Simulation summary

| crystal | space group | system | method | remark | result | expt. |
|---|---|---|---|---|---|---|
| NiSi3P4 | I-42m | +3% uniaxial strain parallel to [110] | PET-OMAD-S (machine-learned potential) | - | energy difference ΔE with respect to the unstrained lattice 5.582 meV per atom; axial stress under uniaxial loading (tensile positive) 3.527 GPa | - |
| PbVS2 | P63/mmc | -3% biaxial strain in (11-20), no Poisson relaxation | DFT (r2SCAN) | doubtful | electronic density of states near the Fermi level (within about 0.2 eV) 0.292 states/eV per atom | - |
| Ni6CoMn | Pmm2 | - | DFT-PBE | - | electronic density of states near the Fermi level (within about 0.2 eV) 1.167 states/eV per atom; spin polarisation in the vicinity of the Fermi level -54.84 %; maximum spin magnetic moment on a single atom 2.952 μB | - |
| Fe3Ge | Pm-3m | - | CHGNet 0.3.0 (machine-learned potential) | - | atomic volume 11.7 Å3/atom | Fe3Ge (P63/mmc): volume 12.21 Å³/atom (diffraction) |
| CaFCl | P4/nmm | (001) biaxial strain, ε = -1.5% | r²SCAN+D3(BJ) | - | conduction-band effective mass 0.64 m_0 | - |
| PbAl2ZrO6 | R32 | at 4.5 GPa | DFT-PBEsol | - | atomic volume 10.2 Å3/atom | - |
| VNbTiN3 | Imm2 | - | SCAN | doubtful: it includes the strain energy of another functional's geometry | formation enthalpy -1.43 eV atom⁻¹ | - |
| TiW3S7Se | P3m1 | - | DFT-PBEsol | - | electronic density of states near the Fermi level (within about 0.4 eV) 0.146 states/eV per atom | - |
| TiSi (titanium monosilicide) | Cmmm | -3.6% uniaxial strain parallel to [001] | DFT-PBEsol | doubtful | energy difference ΔE with respect to the unstrained lattice 10.41 meV per atom | - |
| Bi2PbAu2 | Cmcm | with the lattice vectors of Au2PbSb2 | DFT-PBE | - | electronic density of states near the Fermi level (within about 0.2 eV) 0.530 states/eV per atom | - |
| cubic boron nitride | - | (001) biaxial strain, ε = -2.4% | MACE-MPA-0+D3(BJ) (machine-learned potential) | - | atomic volume 5.7 Å3/atom | unstrained BN (F-43m): volume 5.91 Å³/atom (diffraction) |
| ordered In0.25Ga0.75Te | P3m1 | - | PBE+D3(BJ) | - | atomic volume 31.0 Å3/atom | - |
| CoWP | Pnma | +1% uniaxial strain along [010] | LAK | - | electronic density of states near the Fermi level (within about 0.4 eV) 0.518 states/eV per atom | - |
| ordered Ta0.25Nb0.75W | Cmmm | - | DFT (r2SCAN) | - | ρ 14.72 g cm⁻³; ⟨dNN⟩ 2.751 Å; lattice parameter a 3.218 Å; lattice constant b 4.571 Å; unit-cell edge length c 18.32 Å; mean Nb-site bond distance (CN = 8) 2.813 Å | - |
| AuNi4Co2Fe | Pmm2 | with the lattice vectors of FeCo2Ni4Cu | DFT-PBEsol | - | electronic density of states near the Fermi level (within about 0.2 eV) 0.950 states/eV per atom; spin polarisation in the vicinity of the Fermi level -64.90 %; maximum spin magnetic moment on a single atom 2.563 μB | - |
| NbInS3 | - | free-standing 2D crystal, biaxial in-plane strain ε = +0.75% | MACE-MPA-0 (machine-learned potential) | - | energy difference ΔE with respect to the unstrained lattice 0.543 meV per atom; mean in-plane 2D stress (positive = tensile) 0.481 N/m | - |